Calculated properties

Formula & Symmetry & Theory & Remark & Calculated band gap [eV] & experiment \\
\hline
NiU2O6 & P321 & HSE06 & - & 3.64 & - \\
CoFeBrCl4 & C2/m & r2SCAN+U+rVV10 & - & 1.64 & - \\
Ag₄Ge₂Te₅ & R3̄m, No. 166 & r2SCAN+rVV10 & - & 0.00 & - \\
Eu3NbO7 & P-1 & HSE06 & - & 3.10 & - \\
K₂Ti₄O₉ & C2/m, No. 12 & HSE06 & - & 4.81 & band gap 3.54 eV (optical absorption edge) \\
LaPt₂In₃ & P6/mmm, No. 191 & r²SCAN & - & 0.00 & - \\
CHN₅O₃ & Cc, No. 9 & HSE06 & - & 4.65 & - \\
BaLaAuSeS2 & Cmcm & HSE06 & - & 2.43 & - \\
Tl₃Mg₂Br₇ & Cmmm, No. 65 & HSE06 & - & 3.91 & - \\
WBr₃Cl & P1̄, No. 2 & HSE06 & - & 0.96 & - \\
C₁₂H₇Br₃O & P1̄, No. 2 & HSE06 & - & 4.43 & - \\
GaCr3Se6 & P3m1 & HSE06 & - & 0.00 & - \\
SrGe₂VO₇ & C2, No. 5 & HSE06 & - & 3.29 & - \\
Pb3TeO6 & R-3 & HSE06 & - & 3.17 & - \\
Tl₃Ce₂PrS₆ & C2/m, No. 12 & r2SCAN+rVV10 & 4f levels left out & 0.81 & - \\
CsBC₄N₄ & I4₁/a, No. 88 & HSE06 & - & 7.92 & - \\
CsMnTiS₃ & P1̄, No. 2 & HSE06 & - & 1.76 & - \\
FrNiPS₄ & I4/mcm, No. 140 & HSE06 & - & 3.00 & - \\
In₄AsP₃ & P4̄3m, No. 215 & HSE06 & - & 1.15 & - \\
Ra₂YbSnO₆ & Fm3̄m, No. 225 & HSE06 & - & 0.00 & - \\
Sr₂CdRhO₆ & P2₁/c, No. 14 & r²SCAN & - & 0.74 & - \\
TlAuUS3 & Cmcm & HSE06 & - & 1.63 & - \\
PtN₂S₂ & C2/m, No. 12 & HSE06 & - & 2.67 & - \\
NaSm(SeO₃)(SeO₄) & P2₁/c, No. 14 & r²SCAN & 4f levels left out & 4.33 & - \\